Co6ZrSiGe5 in P6mm | SCAN | calculated E$_{g}$: 0.00 eV
CdSeMoO6, sheet, +3% biaxial strain in its plane | HSE06@PBE | calculated E$_{g}$: 4.86 eV
Cu2InGaO4 in P-3m1, on the lattice of Cu2InAlO4 | GW (G0W0@PBEsol) | calculated E$_{g}$: 1.77 eV
potassium orthotungstate (K$_{2}$WO$_{4}$) in C2/m, #12, under an applied pressure of 12 GPa | r²SCANh | calculated E$_{g}$: 6.25 eV
Nb$_{2}$ZrO$_{6}$ in Immm, #71, (001)-plane biaxial strain: -2.25%, cell clamped out of plane | GGA-PBE | calculated E$_{g}$: 0.00 eV
Sc$_{2}$YInO$_{6}$ in R3, #146, ε$_{biax}$ = +1% in the (0001) plane | LDA | calculated E$_{g}$: 3.60 eV
NbSeTe, two-dimensional (2D) nanosheet, constrained to the ReSeTe lattice | HSE | calculated E$_{g}$: 0.00 eV
InAlN2 in I41/amd, at 9 GPa | GGA-PBE | calculated E$_{g}$: 1.74 eV; vs lab value: Al0.5In0.5N (alloy, wurtzite, P63mc): optical gap 2.56 eV (film, sputtered on sapphire, degenerate n-type 10^20-10^21 cm-3, Burstein-Moss shifted)
gallium(III) antimonide (GaSb) in Immm, #71 | HSE | calculated E$_{g}$: 0.00 eV; vs lab value: GaSb (cubic, F-43m): band gap 0.72 eV (300 K)
cadmium monosulfide (CdS) in P3$_{1}$21, #152, constrained to the HgS lattice | TPSS | calculated E$_{g}$: 0.48 eV; vs lab value: unstrained CdS (phase not stated): band gap 2.43 eV (298 K, direct, bulk value)
Pb2SSe in R-3m | revPBE | calculated E$_{g}$: 0.68 eV; vs lab value: PbS0.5Se0.5 (alloy, Fm-3m): band gap 0.33 eV (300 K)
ScFe2 in Fd-3m | r²SCAN | calculated E$_{g}$: 0.00 eV
Sr$_{2}$PbZrO$_{6}$ in Fm-3m, #225, under an applied pressure of 2.5 GPa | HSE06@PBE | calculated E$_{g}$: 4.54 eV
ordered Hf$_{0.25}$Zr$_{0.25}$Ti$_{0.5}$S$_{2}$ in P2/m, #10, constrained to the HfZrTi$_{2}$Se$_{8}$ lattice | optB88-vdW | calculated E$_{g}$: 0.52 eV
calcite-type scandium orthoborate in R-3c, #167 | HSEsol | calculated E$_{g}$: 6.31 eV
GaAl3As4 in Amm2, +3% uniaxial strain along [100] | GGA-PBEsol | calculated E$_{g}$: 0.83 eV; vs lab value: unstrained Ga0.25Al0.75As (alloy, F-43m): band gap 2.0 eV (300 K, indirect, Schottky barrier photoresponse)
Al2AsSb in R3m | LDA | calculated E$_{g}$: 0.43 eV
HfZrGe2O8 in Cm | PBEsol0 | calculated E$_{g}$: 5.78 eV
monoclinic dicopper tin trisulfide, ε$_{biax}$ = -3% in the (001) plane | PBE+D3(BJ) | calculated E$_{g}$: 0.00 eV
Sn$_{4}$AsF$_{4}$Cl in Cm, #8, under an applied pressure of 1.5 GPa | LDA | calculated E$_{g}$: 0.21 eV
1T-HfSe2 in P-3m1, +3% shear strain between [11-20] and [0001] | GW (G0W0@PBE) | calculated E$_{g}$: 0.92 eV; vs lab value: HfSe2 (P-3m1): band gap 1.13 eV (n-type)
lead metastannate (PbSnO$_{3}$) in P4mm, #99 | GW (G0W0@PBE) | calculated E$_{g}$: 2.35 eV; vs lab value: PbSnO3 (Fd-3m): band gap 2.8 eV (powder, UV-vis diffuse reflectance)
niobium(IV) chloride (NbCl$_{4}$) in C2/m, #12, under an applied pressure of 2 GPa | PBE+D3(BJ) | calculated E$_{g}$: 0.89 eV
ordered In$_{0.25}$Al$_{0.75}$N in P3m1, #156, ε$_{biax}$ = +2% in the (0001) plane | HSE06@PBE | calculated E$_{g}$: 2.44 eV
CdInAlO$_{4}$ in R3m, #160, uniaxial [11-20] strain of +1% | GGA-PBEsol | calculated E$_{g}$: 1.00 eV
bismuth oxysulphide (Bi$_{2}$O$_{2}$S) in R3m, #160 | HSE06@PBE | calculated E$_{g}$: 1.77 eV
Na$_{4}$CuPdF$_{8}$ in P-1, #2, ε$_{biax}$ = -1.2% in the (001) plane | HSE | calculated E$_{g}$: 3.40 eV
KLaSn$_{2}$O$_{6}$ in P4/mmm, #123 | PBE0@PBE | calculated E$_{g}$: 3.87 eV
BaCl2 in Pnma | HSE | calculated E$_{g}$: 6.27 eV
ordered Ba$_{0.5}$Ca$_{0.5}$HfO$_{3}$ in P4/mmm, #123 | r²SCAN | calculated E$_{g}$: 4.22 eV
ordered BaZr$_{0.5}$Ti$_{0.5}$O$_{3}$ in Pmm2, #25, ε$_{biax}$ = +3% in the (001) plane | LDA | calculated E$_{g}$: 2.17 eV; vs lab value: unstrained BaZr0.5Ti0.5O3 (alloy, Pm-3m): band gap 3.3 eV (diffuse reflectance)
CuAuAg6In4 in Cm | GGA-PBEsol | calculated E$_{g}$: 0.00 eV